Calculated properties

Cs3Rb2AuBiSb (R3m) | LDA | volume: 39.2 A^3/atom
Sc4Pd2AgIn (R-3m, No. 166) | SevenNet-l3i5 (machine-learned potential) | volume: 19.9 A^3/atom
InGeGaTe3 (Fmm2, No. 42) | GGA-PBEsol (remark: doubtful: the k-mesh, or the interpolation on it, may be too coarse) | volume: 26.6 A^3/atom
BaAuIn2Ge (I4mm) | LDA | volume: 24.3 A^3/atom
Nb2CoIr5 (I4/mmm, No. 139) | BEEF-vdW | volume: 14.8 A^3/atom
RuRh2Ga3 (P-3m1, No. 164) | r²SCAN | volume: 13.5 A^3/atom
Ba2Ge2AsP3 (C2, No. 5) | PBEsol+D3(BJ) | volume: 25.0 A^3/atom
GaSe (Fm-3m, No. 225) | optB88-vdW | volume: 21.7 A^3/atom [observed: GaSe (P63/mmc): volume 24.24 Å³/atom (diffraction)]
Ta2NbCo2Cu (I4/mmm) | HSE06 (remark: doubtful: the cells may differ in a second way, such as a distortion that only some of them made, so their differences needn't come from the stated change) | volume: 14.2 A^3/atom
Pd6Cu3AgSb2 (Cm, No. 8) | PET-OMAD-S (machine-learned potential) | volume: 14.9 A^3/atom
MgHfPt2SbAs (Fdd2) | GGA-PBEsol | volume: 19.9 A^3/atom
Hf8Sb3As (Amm2) | r²SCAN | volume: 21.1 A^3/atom
Sn3SiO8 (C222, No. 21) | MACE-MPA-0 (machine-learned potential) | volume: 12.7 A^3/atom
BaGeOsO6 (P312, No. 149) | GGA-PBEsol | volume: 14.3 A^3/atom
Mg4AsSe2I (I-4, No. 82) | GGA-PBEsol | volume: 28.5 A^3/atom
CaZrNbVO8 (I-4m2, No. 119) | BEEF-vdW | volume: 13.7 A^3/atom